Benchmark for Sm2O2Se (P-3m1)

Volume: calculated: HSE06 hybrid DFT 18.53 Å³/atom; r2SCAN meta-GGA 18.62 Å³/atom; SevenNet-l3i5 (machine-learned potential) 18.9 Å³/atom; DFT (PBE) 18.89 Å³/atom; DFT (PBEsol) 17.86 Å³/atom; r2SCAN+rVV10 18.42 Å³/atom; HSEsol 18.03 Å³/atom; HSE06+D3 17.95 Å³/atom | expt.: 18.36 Å³/atom (diffraction)
Lattice constant a: calculated: DFT (PBEsol) 3.874 Å | expt.: 3.916 Å (hexagonal La2O3 type)
Lattice constant c: calculated: DFT (PBEsol) 6.871 Å | expt.: 6.909 Å (single crystal, 100 K, single-crystal X-ray diffraction); 6.912 Å (diffraction)